Computed values

SrZrP2O8 (C2/m, #12), in the BaZrP2O8 lattice by r²SCAN => mean distance to the nearest neighbour 1.678 Å, mean distance from the Sr site to its 6 nearest neighbours 2.767 Å
mercurous iodide (HgI) (I4/mmm, #139) by r2SCAN+D3(BJ) => volume 35.9 Å³/atom; vs expt.: volume = 35.39 Å³/atom (diffraction)
Ti3Sb (Pm-3n) by HSE => volume 17.4 Å³/atom; vs expt.: volume = 17.76 Å³/atom (diffraction)
In3GaSe4 (R3m) by SG4 => calculated band gap 0.32 eV
IrAg3 (Cmmm, #65), in the IrRh3 lattice by HSE => density of states within about 0.2 eV of the Fermi level 0.485 states/eV per atom, mean Fermi velocity 5.412 10⁵ m/s
Ca3ZnO4 (Pm) by mBEEF => mean electron mass 0.41 m_e
InAlPSb (R3m, #160) by MACE-MPA-0 (machine-learned potential) => lowest optical phonon at the zone centre (negative if imaginary) 39.65 cm⁻¹
MgLa3N (Pm-3m, #221) by HSE => volume 27.8 Å³/atom
SnSi5 (Cmc21, #36) by GFN1-xTB (tight binding) (remark: without LO-TO splitting) => top optical phonon 505 cm-1
boron monosulfide (BS) (Fmm2, #42), in the BSe lattice by HSE06+D3 => mean distance to the nearest neighbour 1.877 Å, mean distance from the S site to its 3 nearest neighbours 2.025 Å
yttrium diboride (YB2) (Cmcm, #63) by DFT-LDA => density of states within about 0.2 eV of the Fermi level 0.458 states/eV per atom
SrIn2P2 (R-3m, #166) by optB88-vdW => energy of formation -0.67 eV/atom